Computed values

Compound & Symmetry & System & Method & Remark & Calculated VBM–CBM gap [eV] & experiment \\
\hline
Fe5Co2Pt2Ni & P4mm & - & BEEF-vdW & - & 0.00 & - \\
CoNiAl12 & P-1 & uniaxial strain ε = +2.4% along [001] & HSEsol & - & 0.00 & - \\
orthorhombic AgCNS & Pnnm & uniaxial strain ε = -2% along [001] & r2SCAN meta-GGA & - & 2.74 & AgCNS (C2/c): band gap 3.4 eV (powder, nanostructure, diffuse reflectance) \\
V2AgO6 & P-1 & at 8 GPa & HSE06 hybrid DFT & doubtful: the run may have ended in a false, metastable or unconverged electronic or spin state & 0.00 & - \\